formula	space group	system	method	remark	volume [A^3/atom]	experimental value
GaB3N2P2	Cm	-	rev-vdW-DF2	-	10.3	-
MnAg	Pm-3m	-	LDA	not the ground state	14.9	-
ScAg2In	Fm-3m	-	PET-MAD-S 1.6 (machine-learned potential)	-	19.2	volume 18.97 Å³/atom (diffraction)
CaH2	Fm-3m	external pressure of 4.5 GPa	PET-OMat-S+D3(BJ) (machine-learned potential)	-	11.8	CaH2 (Pnma) at ambient pressure: volume 12.23 Å³/atom (293 K, diffraction)
CaMn4O8	R-3m	-0.5% biaxial strain in the (0001) plane	SevenNet-0 (machine-learned potential)	-	13.4	-
ZrWO5	I4mm	external pressure of 2.5 GPa	MACE-MPA-0 (machine-learned potential)	-	19.5	-
TaVN2	P3m1	-	LDA	-	11.4	-
TiHfCN	I-4m2	-	r2SCAN	-	11.0	-
CsCuTiN2	P-4m2	-	PET-MAD-S 1.6 (machine-learned potential)	-	17.8	-
InGaPAs	Cm	-0.75% uniaxial strain along [010]	PET-OMAD-S (machine-learned potential)	-	23.9	-
LaCrGe3	P63/mmc	-3% biaxial strain in the (0001) plane	CHGNet 0.3.0 (machine-learned potential)	-	18.7	unstrained LaCrGe3 (P63/mmc): volume 19.20 Å³/atom (295 K, diffraction)
PbSnSTe	P4/mmm	-	r2SCAN	-	29.8	-